First-principles data

crystal; space group; system; functional; remark; result; measured
WSeTe; Pnma; two-dimensional crystal, 1 monolayer; HSE06@PBE; -; IP 4.92 eV; -
lead cadmium telluride (PbCdTe2); R-3m; (11-20)-oriented surface, 11.2 Å thick layer; PET-OMat-S (machine-learned potential); -; surface energy 0.25 J m-2; -
zirconium carbosulfide MAX phase; P63/mmc; sulfur-site selenium (SeS), 1-in-8 replacement; DFT (PBEsol); -; ΔE_sub 0.81 eV; -
Ge3Sc6Sb6As2Te19; P31m; middle dopant–dopant configuration; PET-OMat-S (machine-learned potential); doubtful: it includes the strain energy of another functional's geometry; E_int of the pair (< 0 for attraction) 0.073 eV; -
titanium molybdenum silicide (TiMo2Si6); C222; (001)-oriented surface, 12.9 Å thick layer; DFT (PBEsol); -; "mean NN distance 2.503 angstrom; film thickness (nucleus to nucleus) 10.92 angstrom; shortest nearest-neighbor distance 2.434 angstrom"; -
hexagonal close-packed germanium; -; (0001)-oriented surface, 12.5 Å thick layer; DFT (PBEsol); -; work function Φ 4.25 eV; Ge (diamond, Fd-3m): work function = 5 eV
rock-salt lithium chloride; Fm-3m; (110)-oriented surface, 14.3 Å thick layer; DFT (PBEsol); -; CBM depth below vacuum 1.49 eV; -
K2PtCl4; P4/mmm; -; HSE06@PBE; -; "calculated widest band gap in the vicinity of the Fermi level 3.341 eV; calculated ε(lowest unoccupied) − ε(highest occupied) 3.341 eV"; -
WGeSi; Ibam; -; DFT (PBEsol); -; "lattice constant a 8.007 angstrom; cell length b 9.231 angstrom; lattice parameter c 4.602 angstrom; mass density 11.11 g/cm³; mean NN distance 2.615 angstrom; shortest nearest-neighbor distance 2.614 angstrom"; -
Bi3SbSe2Te4; Cm; -; DFT (PBEsol); -; "lattice constant a 20.10 angstrom; cell length b 4.275 angstrom; lattice parameter c 7.388 angstrom; mass density 7.491 g/cm³; mean NN distance 2.935 angstrom; lattice angle β of the conventional cell 98.22 deg"; -
ordered W0.5Mo0.5S2; Cm; -; HSE06@PBE; -; calculated min. direct gap 2.040 eV; W0.5Mo0.5S2 (alloy, P63/mmc): smallest direct gap = 1.85 eV (photoluminescence)
Ga2AlN2P; P3m1; -; DFT (PBE); -; "lattice constant a 3.398 angstrom; lattice parameter c 16.91 angstrom"; -
scandium indium nitride (Sc5InN6); C2/m; (100)-oriented surface, 4.8 Å thick layer; DFT (PBE); -; work function Φ 3.07 eV; -
ordered Al0.75In0.25P0.25As0.75; Pmm2; -; DFT (PBE); -; "GH 37.41 GPa; VRH Young's modulus 94.30 GPa; formation energy referenced to the Pmm2 phases of In4PAs3 and Al4PAs3 11.06 meV atom⁻¹; Poisson's ratio (Hill) 0.260; HV (empirical estimate) 5.649 GPa; longitudinal sound speed in the polycrystalline material 5.457 km s⁻¹"; -
ordered Ga0.5Al0.5P0.5Sb0.5; R3m; aluminum-site magnesium (MgAl), 1-in-7 replacement; DFT (PBE); doubtful: it includes the strain energy of another functional's geometry; ΔE_sub 0.56 eV; -
wurtzite copper(I) chloride; P63mc; (11-20)-oriented surface, 3.8 Å thick layer; DFT (PBE); -; CBM depth below vacuum 3.23 eV; -